Computed values

SiTi3 [I-4, #82]
functional: DFT (r2SCAN)
magnetization M: 0.00 μB/atom

Fe2Sn(PO4)3 [R-3c]
functional: r²SCAN+U
magnetization M: 0.00 μB/atom

O12P3Zr2 [Pbcn, #60]
functional: DFT (r2SCAN)
magnetization M: 0.06 μB/atom

CrK2NiSe4 [Fddd, #70]
functional: r²SCAN+rVV10
magnetization M: 0.00 μB/atom

V6Ru5Rh [C2/m]
functional: DFT (r2SCAN)
magnetization M: 0.00 μB/atom

Cs2S7SrU2 [I4/mmm, #139]
functional: r²SCAN+rVV10
magnetization M: 0.00 μB/atom

C18H20B2F6MnN12Sb [P-1]
functional: r²SCAN+rVV10
magnetization M: 0.03 μB/atom

AcNpRb2Se4 [P2/m, #10]
functional: r²SCAN+rVV10
magnetization M: 0.50 μB/atom

MnCr2O4 [Pnma]
functional: r²SCAN+U
magnetization M: 0.00 μB/atom
expt.: MnCr2O4 (Fd-3m): net moment = 0.157 μB/atom (roughly, in a non-collinear spiral order, at 5 K, from magnetisation curves, on a powder)

Cl2Fe2O4Sr3 [I4/mmm, #139]
functional: r²SCAN+U
magnetization M: 0.00 μB/atom

Mn2SeBr2 [R-3m]
functional: r²SCAN+rVV10
magnetization M: 0.00 μB/atom

BeO6Si2V [C2/c, #15]
functional: r²SCAN+U
magnetization M: 0.00 μB/atom

RbNaUCl6 [P-31c]
functional: r²SCAN+U
magnetization M: 0.22 μB/atom

FeGe3Sr [I4mm, #107]
functional: DFT (r2SCAN)
magnetization M: 0.00 μB/atom

Al3CoLa [Pnma, #62]
functional: DFT (r2SCAN)
magnetization M: 0.00 μB/atom

HfTiPd2 [P4/mmm]
functional: DFT (r2SCAN)
magnetization M: 0.00 μB/atom